adsorbate-free As-terminated Si(001) surface with 2×1 periodicity, reaction Sb (adatom) + As (top layer) → Sb (top layer) + As (adatom) (incorporation of an adatom), 2.36 nm² surface cell | rev-vdW-DF2//r²SCAN+rVV10 (remark: not checked against measurements) | incorporation energy E_inc, negative for favourable incorporation 0.34 eV
c-silicon, C(Si)–Clᵢ pair, charge -1, Cs but nearly C3v symmetry, local vibrational mode: the highest of 3 | HSE06 at r²SCAN's lattice | harmonic frequency calculated in the 64-atom host supercell with one k-point 729 1/cm
amorphous HfO₂ surface bearing 6.7 OH groups per nm², reaction O-[C3H9Si]* + HfI4 → O-HfI3* + [C3H9Si]I at a full inhibitor layer of (dimethylamino)trimethylsilane (bound by SiMe3(NMe2) + H* → SiC3H9* + C2H7N; 2.5 per nm²), less one molecule per cell,, 1.19 nm² supercell | HSE06-D3(BJ)//r²SCAN+rVV10 (remark: not checked against measurements; one patch of a glass that a learned potential made) | transition-state level, with the zero of energy at the separated reactants -0.44 eV | surface reaction barrier starting from the adsorbed state 1.53 eV | reaction energy with the products still adsorbed, referenced to the separated reactants -1.60 eV | energy of the separated products relative to the separated reactants -0.91 eV
Σ21 (111) twist grain boundary in fcc Al | RPBE (remark: the same calculation in r2SCAN missed its lab check) | grain boundary formation energy 0.229 J/m2
clean Pt(111), Cl atom (in ClMoO2; bonded to Mo) of the adsorbed product of the step MoO2Cl2 → MoO2Cl* + Cl*, at a coverage of 0.94/nm² | r²SCAN ΔSCF on r²SCAN+rVV10 geometries (remark: its lab check passed, but had no case like this; the program warned about the relaxation's electronic state; the product may have lower forms) | binding energy Eb of the chlorine 2p3/2 level with respect to the Fermi energy after calibration to one experimental line 198.21 eV
PRuTi (No. 189), structure optimized with r2SCAN | hybrid DFT (HSE06) | G/A (ballistic) across (0001) 0.455 ×10¹⁵ S/m² | G/A (ballistic) across (101̄0) 0.293 ×10¹⁵ S/m² | G/A (ballistic) across (112̄0) 0.286 ×10¹⁵ S/m² | G/A (ballistic) across (101̄1) 0.430 ×10¹⁵ S/m²
Ir₄Sn₄Sr₃ (No. 217) | DFT (r2SCAN) | unit-cell edge length a 8.113 Å [experimental value: a = 8.079 Å (X-ray diffraction of powder and single crystal)]
Ni5Al3 (Cmmm), r2SCAN structure, axes c < a < b | DFT-PBEsol | G/A (ballistic) across (001) 0.664 ×10¹⁵ S/m² | G/A (ballistic) across (100) 0.652 ×10¹⁵ S/m² | G/A (ballistic) across (010) 0.472 ×10¹⁵ S/m² | G/A (ballistic) across (110) 0.584 ×10¹⁵ S/m² | G/A (ballistic) across (101) 0.649 ×10¹⁵ S/m² | G/A (ballistic) across (011) 0.636 ×10¹⁵ S/m²